## monoclinic SrBaNa₂B₂O₆ (space group Cm), +2% (100) biaxial strain, out-of-plane dimension fixed
HSE06 hybrid DFT results
calculated band gap: 5.24 eV

## Pb3SeTe2 (space group Cmmm)
HSE06 hybrid DFT results
calculated band gap: 0.00 eV

## orthorhombic Sb₄N₆S (space group Pnnm)
DD-r2SCANH results
calculated band gap: 2.21 eV

## HfZrO4 (space group Cmmm)
DD-RSH-CAM results
calculated band gap: 6.42 eV

## tetragonal Al₂Rh (space group I4/mmm)
r2SCAN+SOC results
calculated band gap: 0.00 eV

## tetragonal PdSr₂H₄ (space group I4/mmm)
HSE06 hybrid DFT results
calculated band gap: 1.40 eV

## orthorhombic TaYN₂O (space group Fmmm), in the LaTaN₂O lattice
SCAN results
calculated band gap: 1.30 eV
measured: unstrained TaYN2O (alloy, Pnma): band gap 2.1 eV (diffuse reflectance)

## monoclinic TaLuN₂O (space group P2₁/c)
HSE06 hybrid DFT results
calculated band gap: 3.10 eV

## tetragonal PtCo₂FeN (space group P4/mmm), at 12 GPa
HSE12s results
calculated band gap: 0.00 eV

## cubic SrSiS₃ (space group Pm3̄m)
HSE06 hybrid DFT results
calculated band gap: 0.00 eV

## Sn2HgZn2Te5 (space group R3m)
HSE12 results
calculated band gap: 0.41 eV

## C3ClN (space group P21/m), at 1.5 GPa
HSE06+D3 results
calculated band gap: 4.80 eV

## monoclinic Cu₅AgNi₂ (space group C2/m), +1% equibiaxial strain in (010)
HSE06 hybrid DFT results
calculated band gap: 0.00 eV

## tetragonal Al₂Cu₂Pd₂TiZr (space group P4̄m2)
HSE06 hybrid DFT results
calculated band gap: 0.00 eV

## Fe3Co2PdNi6 (space group Pmm2)
DFT-LDA results
calculated band gap: 0.00 eV

## FeZn6 (space group Fm-3m), no spin
HSE06 hybrid DFT results
calculated band gap: 0.00 eV

## tetragonal ScSbS (space group P4/nmm), uniaxial [001] strain of +4.5%, laterally clamped
HSE12 results
calculated band gap: 0.00 eV

## monoclinic Se (space group C2/m), at 8 GPa
DFT-LDA results
calculated band gap: 0.00 eV
measured: Se (hexagonal, P3121) at ambient pressure: band gap 1.74 eV (300 K)

## trigonal VZnInF₆ (space group P312), FM
r2SCAN meta-GGA results
calculated band gap: 0.00 eV

## rhombohedral In₂AgF₇ (space group R3̄m)
CAM-B3LYP results
calculated band gap: 5.82 eV

## tetragonal Zr₂Pr₂O₅S₂ (space group I4/mmm), -3% equibiaxial strain in (001)
DFT (PBEsol) results
calculated band gap: 0.00 eV

## rhombohedral GaBiCl₆ (space group R3̄)
RS-DDH results
calculated band gap: 3.97 eV

## hexagonal Ga₃PdAgRhY₃ (space group P6̄), uniaxial [112̄0] strain of +1.5%, laterally clamped
HSE06 hybrid DFT results
calculated band gap: 0.00 eV

## tetragonal TeOCl₄ (space group I4/m)
DFT-LDA results
calculated band gap: 0.86 eV

## orthorhombic PdBaF₅ (space group Immm), +1% (001) biaxial strain, out-of-plane dimension fixed
r2SCAN meta-GGA results
calculated band gap: 0.00 eV

## tetragonal Cd₂Zn₂SSe₃ (space group P4̄2₁m), in the Mg₂Zn₂SSe₃ lattice
WC results
calculated band gap: 0.91 eV

## tetragonal AlLiSe₂ (space group I4̄2d)
HSEsol results
calculated band gap: 3.80 eV
measured: AlLiSe2 (Pna21): band gap 3.6 eV (powder, optical band gap)

## trigonal InSb₄S₇ (space group P3̄m1)
HSE06 hybrid DFT results
calculated band gap: 0.00 eV

## rutile HfO2 (space group P42/mnm)
HSE06 hybrid DFT results
calculated band gap: 5.63 eV
measured: HfO2 (phase not stated): band gap 5.9 eV

## monoclinic W₁₈O₄₉, +0.75% equibiaxial strain in (001)
HSE06 hybrid DFT results
remark: doubtful: the cell isn't fully relaxed
calculated band gap: 0.00 eV

## CaAl2As2 (space group P63/mmc), on the lattice of CaTl2As2
HSE03 results
calculated band gap: 0.20 eV

## orthorhombic Pd₃V₄Ti₂ (space group Fmm2), +4.5% [010]/[001] shear strain
HSE06 hybrid DFT results
calculated band gap: 0.00 eV